Computed values

(110) chalcopyrite copper indium diselenide surface, 8.2 Å film
functional: PBEsol
calculated minimum direct energy gap: 0.657 eV
measured: bulk CuInSe2 (chalcopyrite, I-42d): band gap 1.04 eV (300 K)

Ta2O5 (space group Pmmn), (010) surface, 13.1 Å film
functional: HSE06@PBE
calculated minimum direct energy gap: 3.955 eV
measured: bulk Ta2O5 (Amm2): band gap 4.0 eV (powder, diffuse reflectance)

orthorhombic C1 N2 Nb1 Zr2 (space group Imm2, #44)
functional: PBEsol
remark: doubtful: it relaxed to a cell whose proportions differ from the given one's by over 8%
electronic DOS in a window of about ±0.4 eV centered on the Fermi energy: 0.342 states/eV per atom

monoclinic CrPS4 (chromium thiophosphate) (space group C2/m, #12)
functional: rev-vdW-DF2
ΔHf: -0.53 eV/atom